Calculated properties

CLi2O3 in P63/mmc, no. 194 by mBJ → computed band gap 6.8 eV [measured: CLi2O3 (C2/c): optical gap 7.5 eV (roughly, between 7.1 and 7.6 eV by the onset's assumed shape, at 295 K, by reflection electron energy loss spectroscopy)]